{"formula": "TiSnO4 (3 1 0)", "sg": "Cmmm", "xc": "DFT (r2SCAN)", "surface energy [J/m2]": 1.31}
{"formula": "NaAuIn2", "sg": "Cmcm", "xc": "DFT (r2SCAN)", "density [g/cm³]": 8.07, "energy above competing phases [meV/atom]": -45, "cohesive energy [eV/atom]": 2.71, "states at Fermi level [per eV per atom]": 0.31}
{"formula": "Y2Se3 (yttrium(III) selenide)", "sg": "Fddd", "case": "(0 0 1) face", "xc": "DFT (r2SCAN)", "surface energy [J/m2]": 0.52}
{"formula": "Rb2FeO4", "sg": "Pnma", "case": "(001) surface", "xc": "DFT (r2SCAN)", "surface energy [J/m2]": 0.24}
{"formula": "β-Rb2CO3", "sg": "Pnma", "case": "(210) surface", "xc": "DFT (r2SCAN)", "remark": "perhaps lowered by a distortion", "surface energy [J/m2]": 0.26}
{"formula": "ScGe2 (scandium digermanide)", "sg": "Cmcm", "case": "(1 5 1) face", "xc": "DFT (r2SCAN)", "surface energy [J/m2]": 1.13}
{"formula": "Mn11Ge8", "sg": "Pnma", "case": "(100) surface", "xc": "RPBE", "adsorption energy of O by RPBE [eV]": -0.58, "adsorption energy of N by RPBE [eV]": -0.72, "adsorption energy of N less that of O by RPBE [eV]": -0.134}
{"formula": "spinel cadmium aluminate", "xc": "HSE06 with spin-orbit coupling", "excess of the least direct gap over the band gap by HSE06 with spin-orbit coupling [eV]": 0.00, "narrowing of HSE06's band gap by spin-orbit coupling [eV]": 0.00}
{"formula": "As2Te2Se", "sg": "R-3m", "case": "neutral point defect V_Se, Se-rich", "xc": "r²SCAN+rVV10", "formation energy [eV]": 2.00}
{"formula": "tetragonal scheelite BVO", "sg": "I41/a", "case": "neutral point defect Vac_O", "xc": "hybrid DFT (HSE06)", "change of the net moment by a vacancy [μB]": 0.00}
{"formula": "TlTmS2", "sg": "R-3m", "xc": "r²SCAN+rVV10", "density [g/cm³]": 7.29, "energy above competing phases [meV/atom]": -46}
{"formula": "pyrochlore thallium iridate", "xc": "DFT (r2SCAN)", "largest atomic moment [μB]": 0.45, "magnetisation [T]": 0.17, "size of the spin polarisation at Fermi level [%]": 97, "lead of parallel spins over the best other order [meV per magnetic atom]": 8}
{"formula": "LiTiVO4", "sg": "Imma", "xc": "r²SCAN+U+rVV10", "largest atomic moment [μB]": 1.48, "magnetisation [T]": 0.00, "lead of parallel spins over the best other order [meV per magnetic atom]": -8}
{"formula": "CdIn4As4S", "sg": "R3m", "case": "point defect F_i", "xc": "the study of a defect (r²SCAN+rVV10, against HSE06's band edges)", "defect's formation energy in mid-gap, under the growth that favours it [eV]": 0.49, "interstitial's formation energy in mid-gap, from its element [eV]": -3.05}
{"formula": "Nd5Ni2Sb", "sg": "I4/mcm", "xc": "DFT (r2SCAN)", "volume [Å³/atom]": 26.7}
{"formula": "ordered Al2Ge1.75Si0.25O7", "sg": "P1", "xc": "hybrid DFT (HSE06)", "calculated band gap with spin-orbit coupling [eV]": 5.75, "density [g/cm³]": 3.97, "energy above competing phases [meV/atom]": 16}
{"formula": "Cu3Al", "sg": "P4/nmm", "case": "(111) surface", "xc": "DFT (r2SCAN)", "surface energy [J/m2]": 1.45}
{"formula": "ZnGa2GeN4 (1 1 0)", "sg": "I-42m", "case": "against: GaN", "xc": "DD-RSH-CAM, as a correction to r²SCAN+rVV10", "ionisation energy by DD-RSH-CAM [eV]": 6.94, "electron affinity by DD-RSH-CAM [eV]": 3.45}
{"formula": "stannite CuZn2GaSe4", "sg": "I-42m", "xc": "r²SCAN+rVV10", "volume [Å³/atom]": 22.0}
{"formula": "Ti6CN", "sg": "P-31c", "case": "dilute Zn dopant", "xc": "DFT (r2SCAN)", "heat of solution of Zn [eV]": 1.48, "heat of solution of Zn at saturation [eV]": 2.10, "change of volume by one atom of Zn [Å³]": 11.8}
{"formula": "Ca5Dy3Mn3Ti5O24", "sg": "P1", "xc": "hybrid DFT (HSE06)", "remark": "4f moments left out", "largest atomic moment [μB]": 3.31, "magnetisation [T]": 0.31}
{"formula": "Cd3BeS4", "sg": "I-42m", "case": "point defect As_Cd", "xc": "r²SCAN, against HSE06's band edges", "defect's donor level, below the conduction-band bottom [eV]": 1.10, "defect's acceptor level, above the valence-band top [eV]": 2.36, "defect's deepest level, from the nearer band edge [eV]": 1.10}
{"formula": "Tb4RuGa12", "sg": "Im-3m", "xc": "DFT (r2SCAN)", "shear modulus [GPa]": 51, "Young's modulus [GPa]": 128}
{"formula": "ordered Cu3Ta0.5Nb0.5Te4", "sg": "P-4m2", "xc": "hybrid DFT (HSE06)", "calculated band gap [eV]": 1.62}
{"formula": "ordered AgInSe1.5S0.5", "sg": "C2", "xc": "r²SCAN+rVV10", "shear modulus [GPa]": 13, "Young's modulus [GPa]": 35}
{"formula": "ordered MgTe0.5Se0.5", "sg": "I-42d", "xc": "r²SCAN+rVV10", "formation energy [eV/atom]": -1.23}
{"formula": "SrZrO3", "sg": "Cmcm", "xc": "hybrid DFT (HSE06)", "magnetic moment [μB/atom]": 0.00}
{"formula": "Heusler Co2FeSn", "sg": "Fm-3m", "xc": "DFT (r2SCAN)", "largest atomic moment [μB]": 3.19, "magnetisation [T]": 1.32, "size of the spin polarisation at Fermi level [%]": 100, "lead of parallel spins over the best other order [meV per magnetic atom]": 153, "measured": "Co2FeSn (Fm-3m): saturation moment per atom 1.295 μB (film, 5 K, magnetometry)"}
{"formula": "Ga2SiS", "sg": "I-42d", "xc": "hybrid DFT (HSE06)", "calculated band gap [eV]": 2.12}
{"formula": "BaAg2GeS4", "sg": "I-42m", "case": "(211) surface", "xc": "r²SCAN+rVV10", "surface energy [J/m2]": 0.62}
{"formula": "half-Heusler LiMgSb", "xc": "DD-r²SCANH with spin-orbit coupling", "excess of the least direct gap over the band gap by DD-r2SCANH [eV]": 0.98}
{"formula": "Ag2HgSiSeS3", "sg": "Cm", "case": "point defect As_S", "xc": "r²SCAN, against HSE06's band edges", "defect's donor level, below the conduction-band bottom [eV]": 1.32, "defect's acceptor level, above the valence-band top [eV]": 0.85, "defect's deepest level, from the nearer band edge [eV]": 0.49}